First-principles data

## orthorhombic NbTi3Ge4 (Pmmm)
DFT (PBEsol) results
longest distance from Ti to its first shell of neighbours: 3.003 Å

## tetragonal MgSn5O6 (P4mm), biaxially strained by -1.2% in the (001) plane
revPBE+D3 results
remark: doubtful: the gap is so narrow that the bands may be inverted
mean electron effective mass: 0.34 m_e

## demicheleite-(Br) (BiSBr) (Pnma)
r2SCAN+D3(BJ) results
volume: 27.4 Å³/atom
measured: volume = 26.00 Å³/atom (diffraction)

## monoclinic HfPtS2Se2 (P2/m)
PBE+D3(BJ) results
remark: doubtful: the gap is so narrow that the bands may be inverted
hole mass (harmonic mean over directions): 0.273 m_e

## bcc Co
DFT (r2SCAN) results
net magnetic moment: 1.92 μB/atom
measured: saturation moment per atom = 1.41 μB (bcc)

## rhombohedral BiAlO3 (R3c), at 2.5 GPa
hybrid DFT (HSE06) results
theoretical band gap: 3.99 eV

## tetragonal Ba3Sn2TiO9 (P4/mmm), biaxially strained by -0.8% in the (100) plane
DFT (PBEsol) results
volume: 13.4 Å³/atom

## monoclinic Mg2CdSn5O8 (Pm), pressure: 2 GPa
MACE-MPA-0+D3(BJ) (machine-learned potential) results
volume: 16.3 Å³/atom

## orthorhombic TiVO4 (Cmmm)
DFT-LDA results
remark: doubtful: it includes the strain energy of another functional's geometry
formation energy: -3.07 eV/atom

## In2AlSb3 (P3m1)
GW (G0W0@PBE) results
theoretical band gap: 0.74 eV

## In2Ga2AlN5 (C2221), -0.5% uniaxial strain along [010]
DFT (PBE) results
mean electron effective mass: 0.10 m_e

## trigonal TiPtSe2Te2 (P-3m1), pressure: 3 GPa
DFT (PBEsol) results
net magnetic moment: 0.00 μB/atom